compound & symmetry & case & measured & method & remark & result \\
\hline
Pt$_2$SeO & P4/mmm, tetragonal & - & - & AM05 & - & DOS near E$_F$ (about ±0.2 eV) 0.617 states/eV per atom; average v$_F$ 7.252 10⁵ m/s \\
In2SnC & P63/mmc & - & - & r2SCAN+SOC & - & DOS near E$_F$ (about ±0.2 eV) 0.224 states/eV per atom \\
wurtzite ZnTe & P63mc & +1.5% biaxial strain in the (11-20) plane & ZnTe (P63mc): band gap 2.3 eV (nanostructure, micro-photoluminescence of single nanowires at room temperature) & HSEsol & - & computed lowest direct band-gap energy E$_{dir}$ 1.854 eV \\
Ru-Ni-Al compound RuNi$_2$Al$_3$ & P$\bar{3}$m1, trigonal & under biaxial strain of +1.5% in the (11$\bar{2}$0) plane & - & HSE06 & - & average volume per atom 12 A^3/atom \\
Zr-Ir-Rh-Al compound Zr$_3$Ir$_2$RhAl$_3$ & P$\bar{6}$2m, hexagonal & - & - & PBEsol & - & bulk modulus B$_0$ 172 GPa \\
C$_{18}$H$_{16}$Cl$_2$N$_4$Pd & P$\bar{1}$, triclinic & pressurized to 1 GPa & - & rVV10 & doubtful & electron effective mass 8.91 m₀ \\
La2FeTe & R-3m & - & - & LDA & - & DOS near E$_F$ (about ±0.2 eV) 1.793 states/eV per atom; average v$_F$ 1.787 10⁵ m/s; spin polarization ratio near the Fermi energy -59.13 %; largest atomic spin magnetic moment 1.824 Bohr magnetons \\
KSmO$_2$ (potassium samarium oxide) & R$\bar{3}$m, rhombohedral & - & density 5.43 g/cm³ (α-NaFeO2 type, powder, directly measured, not X-ray density), a = 3.55, c = 18.55 Å (α-NaFeO2 type, X-ray powder diffraction) & PBEsol & - & density 5.548 g/cc; ⟨d$_{NN}$⟩ 2.457 Å; cell length a 3.532 Å; unit cell dimension c 18.40 Å; avg. NN distance at the O site (6 neighbors) 2.570 Å \\
Ca$_3$ZnTaNbO$_9$ & P3m1, trigonal & - & - & r2SCAN & - & electron effective mass 1.85 m₀ \\
SnPt$_2$SSe$_5$ & P3m1, trigonal & under biaxial strain of +2% in the (0001) plane & - & LDA+SOC & - & computed VBM–CBM gap 0.0 eV \\
Ni$_4$BGe & P4/mmm, tetragonal & constrained to the Ni$_4$BSi lattice & - & r2SCAN & - & DOS near E$_F$ (about ±0.2 eV) 0.304 states/eV per atom \\
Mn-Ag compound Mn$_3$Ag$_{11}$ & C2/m, monoclinic & - & - & PBEsol & - & magnetic moment 0.9 μ_B/atom \\
Sb3Te4 & R-3m & - & - & HSE06+D3(BJ) & doubtful: it includes the strain energy of another functional's geometry & formation enthalpy 0.0 eV per atom \\
Sc-Co-Ga compound Sc$_5$CoGa$_4$ & P4/mmm, tetragonal & under biaxial strain of -2% in the (001) plane & - & PBEsol+SOC & - & DOS near E$_F$ (about ±0.2 eV) 0.462 states/eV per atom; largest atomic spin magnetic moment 0.744 Bohr magnetons; highest atom-resolved orbital moment m$_L$ in absolute value 0.035 Bohr magnetons \\
Ni$_2$VPO$_7$ & Cm, monoclinic & up-up-down spin configuration & - & PBEsol+U & - & computed VBM–CBM gap 2.1 eV \\
Pd5AgSe & P4/mmm & - & - & HISS & - & computed VBM–CBM gap 0.0 eV \\
VSn$_3$Se$_8$ (vanadium tin selenide) & P$\bar{3}$m1, trigonal & - & - & HSE06+D3(BJ) & - & largest atomic spin magnetic moment 1.853 Bohr magnetons \\
rock-salt thallium chloride & - & under biaxial strain of +2% in the (110) plane & - & PBEsol & - & strain energy per atom 2.218 meV per atom; ⟨σ$_∥$⟩ (tension positive) 0.589 GPa \\
In$_6$Al$_2$O (indium aluminum oxide) & Fm$\bar{3}$m, cubic & - & - & r2SCAN & - & bulk modulus B$_0$ 45 GPa \\
KUF$_6$ (potassium uranium fluoride) & R$\bar{3}$, rhombohedral & - & - & SevenNet-0 (machine-learned potential) & - & average volume per atom 18 A^3/atom \\
Na$_2$ScSbTe$_4$ & P2/m, monoclinic & - & - & PBEsol & - & cell length a 7.466 Å; lattice parameter b 4.267 Å; unit cell dimension c 7.821 Å; density 5.073 g/cc; ⟨d$_{NN}$⟩ 3.015 Å; β (conventional cell) 108.2 degrees \\
CH3N3O2Se & P-1 & at 4 GPa & - & r2SCAN+D3(BJ) & - & cell length a 5.457 Å; lattice parameter b 5.746 Å; unit cell dimension c 7.161 Å; density 2.799 g/cc; ⟨d$_{NN}$⟩ 1.264 Å; shortest bond length from O to its first coordination sphere 1.607 Å \\
MnCu5As & P4/mmm & at 5 GPa & - & PBEsol+DMFT & - & long-time d-shell moment in the paramagnet (maximum over sites) 3.625 Bohr magnetons; highest instantaneous on-site magnetic moment of the d electrons 3.738 Bohr magnetons \\
Zr-Ru-Cu-Al compound ZrRuCuAl & F$\bar{4}$3m, cubic & - & - & PBEsol & - & DOS near E$_F$ (about ±0.2 eV) 0.603 states/eV per atom; average v$_F$ 4.348 10⁵ m/s; shear modulus (VRH average) 46.76 GPa; aggregate Young's modulus Y (VRH) 128.5 GPa; single-crystal elastic constant C11 205.6 GPa; single-crystal elastic constant C12 152.4 GPa \\